How well do first-principles methods describe BaGa2Si2O8 (C2/c)?

### Volume
| source | value | notes |
|---|---|---|
| r2SCAN | 14.77 Å³/atom | calculated |
| HSEsol | 14.51 Å³/atom | calculated |
| PBE0 | 14.86 Å³/atom | calculated |
| r2SCAN+D3 | 14.62 Å³/atom | calculated |
| PBEsol | 14.73 Å³/atom | calculated |
| LDA | 14.23 Å³/atom | calculated |
| HSE06+D3 | 14.49 Å³/atom | calculated |
| B3LYP | 15.19 Å³/atom | calculated |
| PBE | 15.26 Å³/atom | calculated |
| PBE+D3 | 14.92 Å³/atom | calculated |
| BLYP | 15.64 Å³/atom | calculated |
| HSE06 | 14.87 Å³/atom | calculated |
| r2SCANh | 14.7 Å³/atom | calculated |
| revPBE+D3 | 14.98 Å³/atom | calculated |
| lab | 14.66 Å³/atom | diffraction |
| lab | 14.71 Å³/atom | diffraction |